We ran r2SCAN on LaLuSe$_3$ [Cmcm] and found that its formation energy per atom is -2.24 eV atom⁻¹. When TlC$_4$O$_2$F$_2$ [P-1] is calculated with r2SCAN+rVV10, the ρ$_{calc}$ is 4.69 g/cm³, the signed distance to the hull of all other phases (positive above) is 262 meV per atom and the atomization energy per atom is 5.42 eV atom⁻¹. When Co4Cr16O39 [Pmm2] is calculated with r2SCAN+U, the cell volume per atom is 9.5 A^3/atom. When KY$_2$CuSe$_4$ [Cmcm] is calculated with r2SCAN+rVV10, the net magnetic moment μ is 0.00 μB/atom. When Ba$_2$GeS$_4$ [Pnma] is calculated with r2SCANh, the cell volume per atom is 27.5 A^3/atom. Experimentally, it has a volume of 26.92 Å³/atom (diffraction). We ran r2SCAN on ThPO$_3$F$_3$ [Cc] and found that its formation energy per atom is -3.48 eV atom⁻¹. We ran r2SCAN+rVV10 on La$_3$CI$_2$ [C2/m] and found that its formation energy per atom is -0.99 eV atom⁻¹. When ε-Ti2N [P42/mnm] is calculated with PBE, the net magnetic moment μ is 0.00 μB/atom. We ran r2SCAN+rVV10 on IrTh$_{2}$Cl$_{2}$ [P$\bar{3}$m1] and found that its transport spin polarisation P$_t$ (negative for minority spin) is 0.0 %. When fluorite europium(II) fluoride is calculated with r2SCAN+U, with Eu²⁺ and U = 5 eV, the r2SCAN+U energy of the lowest unoccupied 4f state is 15.6 eV and the energy position of the topmost occupied 4f state from r²SCAN+U is 4.8 eV. We ran r2SCAN+U on Sr2FeSnO6 [I4/m] and found that its largest local moment is 3.41 μB, its μ_0M_s is 0.38 T, its spin polarization ratio at the Fermi energy (absolute value) is 100 % and its E(lowest non-FM order) − E(FM) is 17 meV per magnetic atom. When BaCo$_3$O$_6$ [Cmcm] is calculated with r2SCAN, the net magnetic moment μ is 0.00 μB/atom.